According to DFT-PBEsol, LaPt5 (space group #191) has a lattice parameter a of 5.375 angstrom, a lattice parameter c of 4.369 angstrom, a mass density of 16.93 g/cm³ and a mean nearest-neighbour (NN) spacing of 2.750 angstrom. In experiments on it, a = 5.39, c = 4.38 Å (quoted from Pearson's handbooks). At the DFT-PBEsol level, GaYO3 (space group #156) shows an electron band mass of 0.27 m0. According to vdW-DF-C09, ordered PbSe0.5Te0.5 (space group #156) (on the lattice of Hg2SeTe) has a computed band-gap energy of 0.00 eV. Measurements on unstrained PbSe0.5Te0.5 (alloy, Fm-3m) find a band gap of 0.3 eV (300 K, optical gap). At the DFT-PBE level, ordered Sn0.375Ge0.625 (space group #156) (at 1 GPa) shows a minimum optical phonon frequency ω_min at the Γ point (imaginary modes negative) of 29.29 cm⁻¹. According to PBE+D4, CuPt-ordered InP0.5As0.5 has a volume of 27.3 Å³ per atom. At the DFT-PBE level, ordered Ge0.125Si0.875C (space group #160) (-3% uniaxial strain along [0001]) shows a lattice parameter a of 3.125 angstrom, a lattice parameter c of 59.30 angstrom, a mass density of 3.629 g/cm³, a mean nearest-neighbour (NN) spacing of 1.867 angstrom, a smallest first-neighbour distance of germanium of 1.925 angstrom and a d_max from Ge to its first coordination shell of 1.959 angstrom. According to PET-OMat-S (machine-learned potential), MnFe3Pt2Pd2 (space group #47) has a G_VRH of 53.55 GPa, a Young's modulus (Voigt–Reuss–Hill average) of 139.8 GPa, a VRH Poisson's ratio of 0.305, a polycrystalline longitudinal elastic wave velocity vl of 3.961 km/s, a shear sound speed (polycrystalline) of 2.097 km/s and a Debye temperature ΘD from the average sound velocity of 289.1 K. At the DFT (r2SCAN) level, Ca2SiO4 (calcium orthosilicate) (space group #14) shows a volume of 13.5 Å³ per atom. Experiment gives it a volume of 12.36 Å³/atom (diffraction). According to GFN1-xTB (tight binding), Si2CGe (space group #160) (+1.5% uniaxial strain along [11-20], other dimensions held) has a density of electronic states g(E) within roughly 0.2 eV on either side of the Fermi level of 0.105 states/eV per atom, an E_strain of 1.816 meV/atom and a uniaxial stress (tension positive) of 2.440 GPa. At the MACE-MPA-0 (machine-learned potential) level, Ti3Co2Ni2Si5 (space group #25) shows a G_VRH of 49.59 GPa and a Young's modulus (Voigt–Reuss–Hill average) of 133.8 GPa. According to DFT-PBEsol, WCuAl10 (space group #148) has a density of electronic states g(E) within roughly 0.4 eV on either side of the Fermi level of 0.485 states/eV per atom. According to DFT-PBE, BaSrZrNbO6 (space group #216) has a density of electronic states g(E) within roughly 0.2 eV on either side of the Fermi level of 0.202 states/eV per atom. At the DFT-PBE level, a 2D sheet of ordered Sn0.5Ge0.5S shows an ionization energy of 4.80 eV. According to DFT (LDA), WMo3S4Te4 (space group #6) (+3% biaxial strain in the (001) plane) has an electron band mass of 0.77 m0. At the DFT-PBEsol level, Pb2AsTaO6 (space group #38) shows a mass density of 8.744 g/cm³, a mean nearest-neighbour (NN) spacing of 1.961 angstrom, a lattice parameter a of 8.151 angstrom, a b-axis lattice constant of 5.773 angstrom, a lattice parameter c of 6.185 angstrom and an average nearest-neighbor distance at the 6-coordinate As site of 2.157 angstrom. At the DFT (r2SCAN) level, CdP4 (cadmium tetraphosphide) (space group #14) (+2.25% uniaxial strain along [001]) (remark: doubtful: it includes the strain energy of another functional's geometry) shows an E_strain of 1.286 meV/atom.